[evGW@r2SCAN] TiSi3C4 in P-4m2, no. 115: computed band gap = 1.76 eV
[BEEF-vdW] Zr2Sn3S4Se6 in P3m1, no. 156: hole conductivity effective mass (directional harmonic mean) = 0.288 m₀
[PET-MAD-S 1.6 (machine-learned potential)] MgZnO2 in P4/mmm, no. 123, +3% strain applied along the [110] axis: elastic strain energy = 4.842 meV per atom, applied uniaxial stress (σ > 0 for tension) = 5.172 GPa
[MS-PBEl] Lu2BiTe in R-3m, no. 166: near-Fermi-level density of states (DOS, window half-width ≈ 0.2 eV) = 0.383 states/eV per atom, average electron speed at the Fermi level = 6.802 10⁵ m/s
[r²SCAN] RbCsS in F-43m: hole conductivity effective mass (directional harmonic mean) = 2.454 m₀, arithmetic mean of the Voigt and Reuss shear moduli = 6.02 GPa, Young's modulus (Voigt–Reuss–Hill average) = 16.08 GPa, stiffness matrix element C11 = 27.63 GPa, stiffness matrix element C12 = 10.54 GPa
[GGA-PBEsol] Mg3HgTe4 in P-43m, no. 215: cell volume per atom = 33.6 Å^3/atom
[r2SCAN+D3(BJ)] Pt5S3Se5Te2 in P3m1, at 4 GPa: near-Fermi-level density of states (DOS, window half-width ≈ 0.4 eV) = 0.258 states/eV per atom
[MACE-MPA-0 (machine-learned potential)] TiSiC2 in P-4m2, no. 115, -2% strain applied along the [001] axis: elastic strain energy = 2.204 meV per atom, applied uniaxial stress (σ > 0 for tension) = -3.045 GPa
[LDA] iron monosilicide in Pm-3m, no. 221, +2% (110) biaxial strain: cell volume per atom = 10.3 Å^3/atom
[HSE06+BSE] CsScO2 in P4/nmm, no. 129, same cell size and shape as RbScO2: Eb (lowest direct exciton) = 0.778 eV, E_opt (first bright exciton) = 4.192 eV, BSE refractive index at 589 nm = 1.992
[SevenNet-l3i5 (machine-learned potential)] GaAlB2Sb4 in Amm2: cell volume per atom = 23.8 Å^3/atom
[GGA-PBEsol] CdZn3S4 in Amm2, no. 38: cell volume per atom = 21.6 Å^3/atom
[r²SCAN] PdNi2InSb in P3m1, no. 156, at 2.5 GPa: volume strain εV = -1.771 %
[MACE-MPA-0 (machine-learned potential)] InAsO3 in R3m, no. 160: K0 = 78 GPa
[revTPSS] SrCu2 in Fd-3m, no. 227: near-Fermi-level density of states (DOS, window half-width ≈ 0.2 eV) = 0.668 states/eV per atom
[HSE06] NbNiGe in I4/mmm, no. 139 (remark: doubtful: it includes the strain energy of another functional's geometry): relative energy vs. the P4/nmm polymorph = 5.24 meV per atom
[GGA-PBEsol] TaV2Mo3 in Cmmm: lowest zone-center optical phonon frequency (negative if imaginary) = 137.8 cm-1, EPC constant λ = 0.295, electronic MFP λe (T = 300 K) = 12.51 nm
[r²SCAN] SrCaZnTe3 in Cmcm: static dielectric constant ε0 = 13.2
[SCAN] B2 NiIn: computed band gap = 0.00 eV
[PBEsol+SOC] WCo2 in Immm: near-Fermi-level density of states (DOS, window half-width ≈ 0.2 eV) = 1.296 states/eV per atom, largest local magnetic moment (spin contribution) = 0.431 μB, maximum on-site orbital magnetic moment (absolute value) = 0.048 μB
[GGA-PBEsol] L12 Fe3Pt in Pm-3m, +1.2% biaxial strain in the (110) plane: magnetic moment per atom = 2.06 Bohr magnetons per atom [expt.: unstrained Fe0.75Pt0.25 (Pm-3m): saturation moment per atom = 2.15 μB]
[r²SCAN] GaAlN2 in R-3m, at 3 GPa: lattice constant a = 2.911 angstrom, c = 14.27 angstrom, theoretical density = 5.935 g/cm^3, average nearest-neighbour interatomic distance = 2.044 angstrom, minimum first-shell distance around N = 2.029 angstrom, longest N–neighbour distance in the first coordination sphere = 2.089 angstrom
[r²SCAN] B4P2AsSb in P-4m2, no. 115: formation energy from the elements = -0.10 eV per atom
[r²SCAN] KAgZn3O4 in Cm, no. 8: lowest zone-center optical phonon frequency (negative if imaginary) = -41.92 cm-1